1. CdI2-type TiTe2: r2SCAN+rVV10 formation energy from the elements -0.83 eV atom⁻¹; vs expt.: formation enthalpy = -50.9 kcal/mol, or -0.736 eV/atom
2. Li3Y13O10N6 (space group R-3m): r²SCAN formation energy from the elements -2.67 eV atom⁻¹
3. CsSrLa3Te10 (space group #107), nonmagnetic calculation: rev-vdW-DF2 formation energy from the elements -1.23 eV atom⁻¹
4. MgHf4TiCo5Sb5Te (space group P3m1): r²SCAN formation energy from the elements -0.63 eV atom⁻¹
5. Ge7P16Se7 (space group #6): r2SCAN+rVV10 formation energy from the elements -0.09 eV atom⁻¹
6. W2Mo2P3Te2 (space group #160): r2SCAN+D4 formation energy from the elements -0.42 eV atom⁻¹
7. Ruddlesden–Popper Sr4V3O10: r²SCAN formation energy from the elements -3.04 eV atom⁻¹
8. inverse perovskite Ti3InN: PBEsol formation energy from the elements -0.98 eV atom⁻¹
9. TiMoSi4 (space group Cccm): r²SCAN formation energy from the elements -0.41 eV atom⁻¹
10. B1 LaP: r2SCAN+rVV10 formation energy from the elements -1.82 eV atom⁻¹; vs expt.: formation enthalpy = -72.2 kcal/mol (NaCl type)
11. ScS (space group #194): r²SCAN formation energy from the elements -2.11 eV atom⁻¹; vs expt.: ScS (Fm-3m): formation enthalpy = -2.14 eV/atom (powder, 298 K, mass-loss Knudsen effusion)
12. Zn4Ge3Se10 (space group #122): r2SCAN+rVV10 formation energy from the elements -0.53 eV atom⁻¹
13. BePO2N (space group P21): r²SCAN formation energy from the elements -2.08 eV atom⁻¹
14. MgScS2 (space group R-3m): r²SCAN formation energy from the elements -1.81 eV atom⁻¹
15. DyMg2S3 (space group #164): r2SCAN+rVV10 formation energy from the elements -1.84 eV atom⁻¹
16. WMoS4 (space group #174): r2SCAN+rVV10 formation energy from the elements -0.94 eV atom⁻¹